How well do first-principles methods describe hedenbergite (CaFeSi2O6)?

Shear modulus
- calculated, HSE06 hybrid DFT: 47.7 GPa
- calculated, optB86b-vdW: 58.9 GPa
- calculated, r2SCAN meta-GGA: 57 GPa
- calculated, r2SCAN+U: 51 GPa
- calculated, BEEF-vdW: 46.9 GPa
- calculated, rVV10: 58.1 GPa
- calculated, r2SCAN+D3: 58.5 GPa
- calculated, vdW-DF3-opt2: 59.4 GPa
- calculated, MS2: 72.9 GPa
- calculated, PBE0: 48.1 GPa
- calculated, DFT (PBEsol): 59.9 GPa
- calculated, r2SCAN+U+rVV10: 55 GPa
- calculated, DFT (PBE): 53.1 GPa
- calculated, PBE+D3: 57.6 GPa
- lab: 61 GPa (hedenbergite, single crystal, 298 K, isotropic aggregate value)
- lab: 61.8 GPa (Brillouin scattering)

Néel temperature
- calculated, r2SCAN+U: 19 K
- lab: 38 K (hedenbergite, pyroxene)
- lab: 34.5 K (by adiabatic calorimetry, on a synthetic sample)

Static dielectric constant
- calculated, HSE06+D3: 9.11
- calculated, PBE0: 9.2
- calculated, r2SCAN+U and HSE06: 9.07
- calculated, HSEsol: 9.25
- calculated, revPBE+D3: 35.8
- calculated, B3LYP: 9.16
- calculated, PBE+D3: 24.1
- calculated, HSE06 hybrid DFT: 9.25
- calculated, DFT (PBEsol): 11.2
- calculated, revPBE: 11
- calculated, r2SCAN+U, with HSE06's ε∞: 9.08
- lab: 9 (hedenbergite)
- lab: 8.99 (hedenbergite, diopside type)

Curie-Weiss temperature
- calculated, r2SCAN+U: 26 K
- lab: 35 K (hedenbergite, monoclinic pyroxene, magnetic susceptibility)

Volume
- calculated, AM05: 11.12 Å³/atom
- calculated, PET-OMat-S (machine-learned potential): 11.77 Å³/atom
- calculated, revPBE+D3: 11.2 Å³/atom
- calculated, HSE06 hybrid DFT: 11.37 Å³/atom
- calculated, r2SCAN+U: 11.31 Å³/atom
- calculated, DFT (PBEsol): 11.03 Å³/atom
- calculated, rev-vdW-DF2: 11.17 Å³/atom
- calculated, r2SCAN0: 11.13 Å³/atom
- calculated, optB86b-vdW: 11.14 Å³/atom
- calculated, revPBE: 11.83 Å³/atom
- calculated, PBE0: 11.36 Å³/atom
- calculated, r2SCAN meta-GGA: 11.22 Å³/atom
- calculated, LAK: 11.37 Å³/atom
- calculated, DFT (PBE): 11.48 Å³/atom
- lab: 11.27 Å³/atom (297 K, diffraction)
- lab: 11.25 Å³/atom (diffraction)
- lab: 11.35 Å³/atom (diffraction)
- lab: 11.27 Å³/atom (diffraction)